{"formula": "Ba2SmInTe5", "sg": "Cmc21, orthorhombic", "xc": "vdW-DF3-opt2", "formation energy [eV per atom]": -1.33}
{"formula": "monoclinic Ga2S3", "sg": "Cc", "xc": "PBE+D3", "formation energy [eV per atom]": -0.70, "experimental value": "formation enthalpy = -122.8 kcal/mol (298 K)"}
{"formula": "Tl2BiP2S7", "sg": "C2/c, monoclinic", "xc": "DFT-r2SCAN", "formation energy [eV per atom]": -0.47}
{"formula": "Ba6Al4(B6O13)(B6O14)(BO3)2", "sg": "P-1, triclinic", "xc": "DFT-PBEsol", "formation energy [eV per atom]": -2.81}
{"formula": "perovskite barium zirconium sulfide", "sg": "Pnma, orthorhombic", "xc": "DFT-PBE", "formation energy [eV per atom]": -1.86}
{"formula": "cerium tetraboride", "sg": "P4/mbm, tetragonal", "xc": "HSE06+D3", "formation energy [eV per atom]": -0.69}
{"formula": "YNiGe3", "sg": "Cmmm, orthorhombic", "xc": "BEEF-vdW", "formation energy [eV per atom]": -0.53}
{"formula": "wurtzite gallium nitride", "xc": "DFT-r2SCAN", "formation energy [eV per atom]": -0.64, "experimental value": "formation enthalpy = -100 kJ/mol"}
{"formula": "YCd4O(BO3)3", "sg": "Cm, monoclinic", "xc": "BEEF-vdW", "formation energy [eV per atom]": -2.05}
{"formula": "tetragonal BaTiO3", "sg": "P4mm", "xc": "DFT-PBE", "formation energy [eV per atom]": -3.10, "experimental value": "formation enthalpy = -1659.8 kJ/mol (298 K)"}
{"formula": "NaGe3P3", "sg": "Pmc21, orthorhombic", "xc": "B3LYP", "formation energy [eV per atom]": -0.23}
{"formula": "gallium trichloride", "sg": "C2/m, monoclinic", "xc": "BEEF-vdW, with its ensemble's spread", "formation energy [eV per atom]": -1.25, "experimental value": "formation enthalpy = -525 kJ/mol (298 K, thermochemical tables)"}
{"formula": "hauerite (manganese disulfide)", "xc": "PBE+U", "formation energy [eV per atom]": -0.62, "experimental value": "formation enthalpy = -223.8 kJ/mol, or -0.7732 eV/atom (hauerite, 298 K)"}
{"formula": "zincblende magnesium sulfide", "xc": "PBE+D3", "formation energy [eV per atom]": -1.46, "experimental value": "MgS (Fm-3m): formation enthalpy = -347 kJ/mol (298 K)"}
{"formula": "LaIn3", "sg": "Pm-3m", "xc": "rVV10", "formation energy [eV per atom]": -0.47, "experimental value": "formation enthalpy = -0.542 eV/atom (AuCu3 type, 298 K, calorimetry)"}
{"formula": "Pt2Al3", "sg": "P-3m1", "xc": "MACE-MPA-0 (a learned potential that was trained on PBE), at its own relaxed structure and not DFT's", "formation energy [eV per atom]": -0.99, "experimental value": "formation enthalpy = -475 kJ/mol (quoted from the de Boer and Pretorius compilations)"}